Simulation summary

[PBE+D3(BJ)] hexagonal H2CdO2, sheet, N = 3 layers (remark: doubtful): hole mass (harmonic mean over directions) = 1.101 m_e
[PBE] rhombohedral FeNi(10-10) surface (R-3m), t_film = 5.8 Å: work function = 4.55 eV
[HSE06] tetragonal CdZnO2 (P-4m2): calculated band gap = 1.43 eV
[SevenNet-l3i5+D3(BJ) (machine-learned potential)] 3R-zinc indium sulfide, neutral S vacancy (next to 4 In), pure-element reservoirs, 28-atom supercell: formation energy = 1.64 eV
[PET-OMAD-S (machine-learned potential)] orthorhombic Ga3PBi2(100) surface (Imm2), t_film = 4.2 Å: surface energy = 0.39 J/m2
[TPSS] orthorhombic BAl2As2Sb(100) surface (Imm2), t_film = 5.8 Å (remark: doubtful: it includes the strain energy of another functional's geometry): surface energy = 0.76 J/m2
[rev-vdW-DF2] hexagonal WTaS2Se2 (P-6m2), Bi-for-Se substitution, 1 out of 8: substitution energy = 2.28 eV
[PBEsol] sodium chloride (NaCl), (110)-oriented surface, t_film = 15.8 Å: mean distance to the nearest neighbour = 2.753 Å, distance between the film's outermost nuclei = 13.91 Å, shortest distance between two atoms = 2.691 Å
[EAM (force field)] Al3Ni (Pm-3m): elastic Debye temperature = 555.2 K
[PBE] orthorhombic Ta3S2 (Aem2): lattice constant a = 7.526 Å, lattice constant b = 17.39 Å, lattice constant c = 5.648 Å; vs measured: a = 7.478, b = 17.222, c = 5.605 Å (diffraction, on the paper's own axes)
[PBEsol] carbon (C), B on a lattice site in a sheet, doped with 12.5% boron, biaxially strained in-plane by +2%: height between the outermost atoms = 0.000 Å, mean distance from the doped site to its 3 nearest neighbours = 1.489 Å, change in area per atom = 0.000 %
[PET-OMat-S (machine-learned potential)] trigonal TiMgCs2Br6 (P-3m1): bulk modulus = 12 GPa
[PBEsol+D3] chalcopyrite silver indium sulfide(110) surface (I-42d), t_film = 6.2 Å: electron affinity = 4.25 eV
[PBEsol] orthorhombic ReFeTh2B8 (Amm2): net magnetic moment = 0.10 μB/atom
[HSE06] trigonal Zn5CdO6 (P3m1), Fe-for-Zn substitution (site 2 of 5), 1 out of 20 (remark: doubtful: the moment doesn't fit the electron count, so bands are partly filled on this k-mesh): calculated widest gap near the Fermi level = 1.401 eV, calculated gap between filled and empty levels = 0.000 eV, net spin moment of the cell = 4.5 μB, largest spin moment on one atom = 3.660 μB
[PBE] CoNiSi2 (Pmm2), (110) surface, 4.4 Å film: work function = 4.91 eV
[revPBE] sudburyite (PdSb) (P63/mmc), (11-20) surface, 6.1 Å film (remark: doubtful: it includes the strain energy of another functional's geometry): surface energy = 0.75 J/m2
[r2SCAN] MgSb2O6 (P42/mnm), N substituting for O (site 1 of 2), 1 in 24: net spin moment of the cell = 1 μB, largest spin moment on one atom = 0.699 μB
[PW91] orthorhombic chromium tantalate (CrTaO4) (Cmmm), Hf-for-Ta substitution, 1 out of 4 (remark: doubtful: it includes the strain energy of another functional's geometry): substitution energy = -1.20 eV
[PBE] tetragonal TiZrHfSiO8 (I-4m2): transverse speed of sound in a polycrystal = 3.636 km/s, elastic Debye temperature = 534.1 K
[LAK] rhombohedral NiCoV2Si2 (R3m), neutral Si vacancy (next to 3 Co and 1 Ni), 24-site supercell: net spin moment of the cell = 0.000 μB, largest spin moment on one atom = 0.002 μB
[optB86b-vdW] orthorhombic W2Si3Ge(010) surface (Amm2), t_film = 4.6 Å: work function = 4.76 eV
[PBE+D3] monoclinic GaInSe2 (Pm), sheet, N = 2 layers: calculated band gap = 1.19 eV
[rSCAN] Ca12SiGe3O4 (Pmm2): hole mass (harmonic mean over directions) = 0.091 m_e